Computed values

Within r²SCAN, La3AuS6 [P-1] (-2.4% biaxial strain in the (001) plane) is found to have a calculated smallest direct gap of 1.234 eV.
Within r²SCANh, Mg5Se4Te [R3m] is found to have a calculated smallest direct gap of 2.635 eV.
In the lab, unstrained SnSe2 (CdI2 type, P-3m1) shows a smallest direct gap of 1.62 eV (single crystal, 300 K, forbidden direct transitions, optical absorption edge). 1T-tin diselenide [P-3m1] (+2.25% axial strain along [1-100] at fixed cross-section) was studied in GW (G0W0@HSE06), where its calculated smallest direct gap equals 1.898 eV.
Cd2GeS4 [I-4] was studied in RS-DDH, where its calculated smallest direct gap equals 3.054 eV.
Within GW (G0W0@PBEsol), Sc2O2S [P-3m1] is found to have a calculated smallest direct gap of 4.293 eV.
Within HSE06, Mg2HgZn3Se6 [P3m1] is found to have a calculated smallest direct gap of 1.436 eV.
Experimentally, Cd0.5Zn0.5S0.5Se0.5 (wurtzite, P63mc) has a band gap of 2.43 eV (film, 300 K, optical transmission). CdZnSSe [P-4m2] (with the lattice vectors of MgZnSSe) was studied in HSE06, where its calculated smallest direct gap equals 2.256 eV.
Within r²SCAN, BeHF [I212121] ((100) biaxial strain, ε∥ = -3%, ε⊥ = 0) is found to have a calculated smallest direct gap of 7.240 eV.
Within GW (G0W0@r²SCAN), LiLa2NbO6 [R3] is found to have a calculated smallest direct gap of 5.639 eV.
Experimentally, In0.75Ga0.25P (P63mc) has a band gap of 1.6 eV (nanostructure, 10 K, photoluminescence assigned to band-to-band emission). Within PBEsol, In3GaP4 [Pmm2] is found to have a calculated smallest direct gap of 0.720 eV.
Within WC, Pb2CdSn2S5 [R-3m] (biaxial ε∥ = +1.5%, (0001) plane) is found to have a calculated smallest direct gap of 0.176 eV.
indium niobate [C2/m] was studied in HSE06, where its calculated smallest direct gap equals 5.395 eV.